DFT results

* monoclinic IrPt3Ge2Si2 in Pm, arsenic dopant on a germanium site (next to 2 Ge, 1 Ir and 5 Pt), 12.5% As doping: revPBE electronic DOS in a window of about ±0.4 eV centered on the Fermi energy 0.284 states/eV per atom
* trigonal NbWMo in P3m1, lead dopant on a niobium site, substituted fraction x = 1/9: PBE (remark: doubtful: it includes the strain energy of another functional's geometry) substitutional energy 3.1 eV
* shandite-type Ni3Sn2S2 in R-3m, phosphorus dopant on a sulfur site, 25% P doping: PBEsol electronic DOS in a window of about ±0.4 eV centered on the Fermi energy 0.555 states/eV per atom
* tetragonal TiZrCN in P4/mmm: PBEsol electronic DOS in a window of about ±0.4 eV centered on the Fermi energy 0.322 states/eV per atom
* monoclinic W3MoSe4Te4 in Pm: PBE+D3(BJ) lattice parameter a 5.840 angstrom, lattice parameter b 3.387 angstrom, unit-cell parameter c 13.40 angstrom, D_calc 9.239 g/cm^3, mean nearest-neighbor separation 2.592 angstrom, β (conventional cell) 91.63 deg
* rhombohedral TiTaC2 in R-3m, phosphorus dopant on a carbon site, substituted fraction x = 1/14: PET-MAD-S 1.6 (machine-learned potential) substitutional energy 1.1 eV
* monoclinic Cu2HgSiSe4 in C2: HSEsol theoretical electronic band gap 1.0 eV
* rhombohedral HgZn4S5 in R3m: PBEsol lattice parameter a 3.843 angstrom, unit-cell parameter c 47.62 angstrom, D_calc 5.091 g/cm^3, mean nearest-neighbor separation 2.333 angstrom, minimum interatomic distance 2.301 angstrom
* trigonal CdZnSeTe(11-20) slab in P3m1, 8.5 Å thin film: PBE+D3(BJ) theoretical minimum direct energy gap 1.619 eV
* HfZrSi4 in Pmma, (100) surface, 7.3 Å film: PBE electronic DOS in a window of about ±0.2 eV centered on the Fermi energy 0.413 states/eV per atom
* Ga2AlSb3 in Imm2, (010) surface, 13.0 Å film: PBEsol theoretical minimum direct energy gap 1.010 eV
* KCl, sulfur dopant on a chlorine site, substituted fraction x = 1/16: PBE theoretical largest gap near EF 3.889 eV, theoretical energy gap between occupied and unoccupied states 0.000 eV [experiment: undoped KCl (Fm-3m): band gap 8.5 eV]
* orthorhombic MgGaAlO4 in Imma, neutral aluminum antisite on the gallium site, 28-atom host supercell: PBE0@PBE theoretical largest gap near EF 6.657 eV, theoretical energy gap between occupied and unoccupied states 6.657 eV
* orthorhombic RuCoCuAl3(010) slab in Amm2, 6.2 Å thin film: PET-OMat-S (machine-learned potential) surface energy σ 1.7 J/m²
* Cu: PBEsol volume 11 A^3/atom [experiment: volume 11.81 Å³/atom (diffraction)]
* H4NBr in P-43m, (110) surface, 5.6 Å film: r2SCAN IP 6.0 eV
* hexagonal TaNbC2 in P-6m2, lead dopant on a tantalum site (site 1 of 2), substituted fraction x = 1/9: PBE substitutional energy 6.3 eV
* PdAl2 in Fm-3m: AM05 theoretical electronic band gap 0.0 eV
* rhombohedral MgZrN2(10-10) slab in R-3m, 4.7 Å thin film: PBE surface energy σ 2.3 J/m²
* TiO2-II: PBEsol volume 10 A^3/atom [experiment: TiO2 (P42/mnm): volume 10.40 Å³/atom (diffraction)]
* BaSrHf2O6 in Cmmm: optB88-vdW CBM effective mass 0.49 mₑ
* stishovite (SiO2) in P4_2/mnm, phosphorus dopant on an oxygen site, +1% (001) epitaxial strain, dopant fraction 1/16: HSE06@PBE (remark: doubtful) theoretical largest gap near EF 2.117 eV [experiment: undoped SiO2 (P42/mnm): optical gap 8.75 eV (single crystal, 290 K, optical absorption threshold)]
* fcc In: BLYP volume 31 A^3/atom [experiment: In (I4/mmm): volume 25.49 Å³/atom (diffraction)]
* D019 Fe3Ga(0001) slab, 6.2 Å thin film: PBE (remark: doubtful: it includes the strain energy of another functional's geometry) surface energy σ 2.1 J/m²